1. ordered RuGe0.75Sn0.25 in R3, +2.4% biaxial strain in the (0001) plane, other dimensions held: PBEsol energy relative to the unstrained cell 20.80 meV/atom, mean in-plane stress, positive in tension 9.323 GPa
2. ordered Sn0.5Si0.5O2 in P2, +1.6% biaxial strain in the (100) plane, other dimensions held: PBEsol calculated smallest direct gap 2.189 eV
3. Zr3Cu in Pm-3m, -1.5% uniaxial strain along [111]: MEAM (force field) energy relative to the unstrained cell 2.038 meV/atom, uniaxial stress, positive in tension -2.156 GPa
4. SrPbZr2O6 in Pmm2, -1.6% biaxial strain in the (010) plane: PBE calculated band gap 3.37 eV
5. alpha-WO3 in P4/nmm: MACE-MPA-0 (machine-learned potential) (remark: without LO-TO splitting) highest zone-center phonon 977 cm-1
6. Ga2Al2AsSb3 in Pm: MACE-MPA-0 (machine-learned potential) bulk modulus 53 GPa
7. Ti2NbN3 in P-3m1, -1.2% biaxial strain in the (0001) plane: PBE lattice constant a 2.998 Å, lattice constant c 7.614 Å, density 6.461 g/cm³, mean distance to the nearest neighbour 2.129 Å, shortest distance from N to its first shell of neighbours 2.111 Å, longest distance from N to its first shell of neighbours 2.206 Å
8. MgZn3O4 in P3m1, on the lattice of CdZn3O4: PBE mean distance to the nearest neighbour 2.051 Å, mean distance from the Mg site to its 4 nearest neighbours 2.047 Å
9. GeSi2O6 in C2, -0.5% biaxial strain in the (001) plane: HSE06 calculated smallest direct gap 6.987 eV
10. GaAlBN3 in P3m1: PET-MAD-S 1.6 (machine-learned potential) (remark: without LO-TO splitting) highest zone-center phonon 1112 cm-1
11. TiRh2Al in P4/mmm: PBE density of states within about 0.2 eV of the Fermi level 0.844 states/eV per atom, mean Fermi velocity 2.897 10⁵ m/s
12. WRu3O8 in P2/m, +4.5% biaxial strain in the (001) plane, other dimensions held: r²SCAN energy relative to the unstrained cell 71.66 meV/atom, mean in-plane stress, positive in tension 21.74 GPa
13. ordered Ga0.5Al0.5P in R3m, +1.5% biaxial strain in the (0001) plane: PBEsol lowest optical phonon at the zone centre (negative if imaginary) 90.69 cm⁻¹
14. Ag6SnSb in Pmm2, +3% biaxial strain in the (001) plane: PBEsol volume 18.8 Å³/atom
15. ScPb2TaO6 in Amm2, -1% biaxial strain in the (001) plane: PET-OMat-S (machine-learned potential) lowest optical phonon at the zone centre (negative if imaginary) 48.93 cm⁻¹
16. Ga2AsBi in P-4m2, on the lattice of Ga2AsSb: PET-OMat-S (machine-learned potential) bulk modulus 59 GPa
17. ordered K0.6Na0.4Br in I4/mmm: PET-MAD-S 1.6 (machine-learned potential) volume 32.4 Å³/atom
18. cubic RuO4, +1.2% biaxial strain in the (111) plane: r2SCAN+D3(BJ) energy relative to the unstrained cell 0.017 meV/atom, mean in-plane stress, positive in tension 0.370 GPa
19. NbNiAl2 in I-4m2: PBE density of states within about 0.2 eV of the Fermi level 0.867 states/eV per atom, mean Fermi velocity 2.878 10⁵ m/s
20. ordered Bi2S1.5Te1.5, atomically thin sheet, +3% uniaxial strain in its plane, at right angles to a shortest lattice vector, other dimensions held: PBE (remark: doubtful) electron affinity 4.46 eV
21. W3MoSe8 in P-6m2, -0.5% biaxial strain in the (0001) plane: PBEsol hole mass (harmonic mean over directions) 0.896 m_e
22. NaMgAs in P4/nmm, -1.5% uniaxial strain along [100], other dimensions held: r²SCAN lowest optical phonon at the zone centre (negative if imaginary) 84.61 cm⁻¹, mean electronic relative permittivity 6.641, long-wavelength refractive index (mean over directions) 2.577
23. Cu4In3Sn in Pmm2, +2.4% uniaxial strain along [001], other dimensions held: r²SCAN (remark: doubtful) energy relative to the unstrained cell 4.118 meV/atom
24. ordered Hg0.5Zn0.5S in P6_3mc: r2SCAN+SOC volume 22.5 Å³/atom
25. cubic perovskite BaPbO3: PBEsol volume 15.7 Å³/atom [measured: BaPbO3 (C2/m): volume 15.47 Å³/atom (diffraction)]
26. cubic Laves phase ScNi2, -0.5% biaxial strain in the (001) plane: PET-OMAD-S (machine-learned potential) volume 13.1 Å³/atom [measured: unstrained ScNi2 (Fd-3m): volume 13.72 Å³/atom (diffraction)]
27. Co2FeSi in Fm-3m: PBE magnetic moment 1.37 μB/atom [measured: saturation moment per atom 1.492 μB (L2_1 Heusler, 5 K, SQUID magnetometry)]
28. ZrReSe4 in P-6m2, +2.4% uniaxial strain along [11-20]: PBE+D3(BJ) density of states within about 0.2 eV of the Fermi level 0.567 states/eV per atom, energy relative to the unstrained cell 1.121 meV/atom, uniaxial stress, positive in tension 1.292 GPa
29. TlCaBr3 in Pm-3m, on the lattice of CsCaBr3: HSE06@PBE calculated smallest direct gap 4.705 eV
30. LaYCo6Sn4 in P6/mmm: BLYP (remark: doubtful) density of states within about 0.4 eV of the Fermi level 0.921 states/eV per atom
31. Zn3S2Se in P3m1, +4.5% biaxial strain in the (0001) plane, other dimensions held: optB88-vdW calculated smallest direct gap 1.099 eV
32. Ba2FeVO6 in Pmm2, -2.4% uniaxial strain along [100], other dimensions held: PBEsol mean distance to the nearest neighbour 2.024 Å, shortest distance from V to its first shell of neighbours 1.719 Å, longest distance from V to its first shell of neighbours 1.904 Å